Crystal	Symmetry	System	Functional	Calculated smallest direct gap [eV]	experiment
tetragonal strontium molybdate(VI)	-	(0 0 1) face, t_film = 6.1 Å	HSE06@PBE	5.659	-
diboron trioxide	R-3c	2D slab, 1 monolayer	rev-vdW-DF2	5.933	-
(11-20) trigonal lithium metaniobate surface	-	t_film = 5.1 Å	HSE06 hybrid DFT	4.995	bulk LiNbO3 (R3c): smallest direct gap = 4.3 eV (single crystal, 298 K, direct transition)
Ag1 Bi1 O2	Pmc21	-	DFT (PBEsol)	0.901	-
Pb2SnTiO6	I4/m	(100) surface, 11.4 Å film	HSE06 hybrid DFT	3.263	-
CaCl2	Fm-3m	(110) surface, 7.0 Å film	HSEsol	5.476	bulk CaCl2 (Pnnm): band gap = 10.5 eV (single crystal, XPS and quantum yield)
(1 1 0) rocksalt barium monoselenide surface	Fm-3m	t_film = 18.9 Å	HSE06@PBE	2.525	bulk BaSe (NaCl type, Fm-3m): smallest direct gap = 3.66 eV (single crystal, 2 K, direct gap at X point)
alpha-molybdic anhydride	-	-	HSE06@PBE	4.263	MoO3 (orthorhombic alpha-MoO3, Pnma): smallest direct gap = 3.2 eV (nanostructure, diffuse reflectance spectroscopy)
dicopper sulfate	Fddd	-	PBE0+D3(BJ)-ATM	3.829	-
(0 1 0) Al2 Ga1 P3 surface	Imm2	t_film = 5.8 Å	WC	0.665	-
Mo1 Se4 W1	C2/m	2D slab, 2 layers thick	HSEsol	1.871	bulk Mo1 Se4 W1 (alloy, P63/mmc): smallest direct gap = 1.6 eV (80 K, reflectance)
TiSiC2	R3m	-	DFT (PBE)	1.391	-